- chalcopyrite ZnSiAs2 (space group I-42d): HSE06 calculated least direct gap 1.79 eV, calculated band gap with spin-orbit coupling 1.72 eV, density 4.66 g/cm³, energy above competing phases -92 meV/atom [experimental value: smallest direct gap 2.12 eV (chalcopyrite, 300 K, A transition, pseudodirect material), band gap 1.7 eV, density 4.7 g/cm³ (chalcopyrite)]
- NaAlTe₂ (space group I-42d, #122): HSE06 calculated least direct gap 3.08 eV, calculated band gap with spin-orbit coupling 2.90 eV
- Cu₃PSe₂S₂ (space group Pmn2₁, #31): HSE06 calculated least direct gap 1.79 eV, calculated band gap with spin-orbit coupling 1.77 eV, density 4.81 g/cm³, energy above competing phases 20 meV/atom
- Zn₂TeO₅ (space group C2/c, #15): HSE06 calculated least direct gap 3.36 eV, density 6.26 g/cm³, energy above competing phases 22 meV/atom
- SbAsTe₃ (space group Cmc2₁, #36): HSE06 calculated least direct gap 0.46 eV, calculated band gap with spin-orbit coupling 0.23 eV
- AgBrF5 (space group P-1): HSE06 calculated least direct gap 2.50 eV
- SrTm2O4 (space group Pnma): HSE06 (remark: 4f levels left out) calculated least direct gap 5.39 eV
- Mg3HgS4 (space group I-42m): HSE06 calculated least direct gap 3.20 eV, calculated band gap with spin-orbit coupling 3.17 eV
- GaSiTe (space group R-3m, #166): HSE06 calculated least direct gap 1.89 eV, calculated band gap with spin-orbit coupling 1.48 eV, density 4.39 g/cm³, energy above competing phases 31 meV/atom
- Sr₂CuO₃ (space group Immm, #71): r²SCAN+U calculated least direct gap 1.84 eV [experimental value: band gap 1.5 eV (single-chain cuprate)]
- Mg₂HgTe₃ (space group Cc, #9): HSE06 calculated least direct gap 2.01 eV, calculated band gap with spin-orbit coupling 1.73 eV
- IrOsSb₄C₆O₆F₂₆ (space group P1, #1): HSE06 calculated least direct gap 2.04 eV
- LiFeGeO₄ (space group Imma, #74): HSE06 calculated least direct gap 3.50 eV, density 4.67 g/cm³, energy above competing phases 22 meV/atom
- Sc₃MoO₆ (space group R-3, #148): HSE06 calculated least direct gap 3.05 eV, calculated band gap with spin-orbit coupling 3.00 eV, density 4.55 g/cm³, energy above competing phases 38 meV/atom
- As2TeSe2 (space group P21/m): HSE06 calculated least direct gap 0.38 eV, calculated band gap with spin-orbit coupling 0.29 eV [experimental value: As2TeSe2 (amorphous): optical gap 1.01 eV (optical absorption edge)]
- AgAlTeSe (space group Cc, #9): HSE06 calculated least direct gap 2.15 eV, calculated band gap with spin-orbit coupling 2.04 eV
- famatinite In₀.₂₅Ga₀.₇₅As: r²SCAN calculated least direct gap 0.63 eV [experimental value: In0.25Ga0.75As (alloy, F-43m): band gap 1.18 eV (film, strained on GaAs, optical measurement)]
- palmierite-type Ba₃Nb₂O₈ (space group R-3m, #166): HSE06 calculated least direct gap 6.23 eV, calculated band gap with spin-orbit coupling 6.14 eV, density 5.30 g/cm³, energy above competing phases 8 meV/atom
- K2MgMo2O8·2H2O (space group P-1): HSE06 calculated least direct gap 5.96 eV
- ordered Hg₀.₅Cd₀.₅O (space group C2/m, #12): HSE06 calculated least direct gap 1.96 eV
- RaSi4O9 (space group P-6c2): HSE06 calculated least direct gap 6.21 eV
- Na₅Gd₄Si₄O₁₆F (space group I-4, #82): HSE06 calculated least direct gap 6.55 eV, calculated band gap with spin-orbit coupling 6.35 eV
- ScIn(PO₄)₂ (space group C2/m, #12): HSE06 calculated least direct gap 5.68 eV, calculated band gap with spin-orbit coupling 5.60 eV, density 4.00 g/cm³, energy above competing phases 20 meV/atom
- Cu₂GeSe₂S (space group Cmc2₁, #36): HSE06 calculated least direct gap 1.02 eV
- Cu2B2TeS3 (space group C2): HSE06 calculated least direct gap 2.10 eV, calculated band gap with spin-orbit coupling 2.08 eV
- La₄Zr₃O₁₂ (space group R-3, #148): HSE06 calculated least direct gap 5.55 eV
- In2Sn3S7 (space group P21/m): HSE06 calculated least direct gap 1.02 eV
- Sc₇W₁₂ReO₄₈ (space group P1, #1): HSE06 calculated least direct gap 1.11 eV
- ordered Hf₀.₇₅Ti₀.₂₅O₂ (space group I-42m, #121): HSE06 calculated least direct gap 5.32 eV
- ordered GeTe₀.₇₅Se₀.₂₅ (space group P2/c, #13): HSE06 calculated least direct gap 0.67 eV
- PuPS4 (space group P-1): HSE06 calculated least direct gap 2.73 eV
- CaTi2SnO6 (space group Amm2): HSE06 calculated least direct gap 2.99 eV, calculated band gap with spin-orbit coupling 2.99 eV, density 4.51 g/cm³, energy above competing phases 44 meV/atom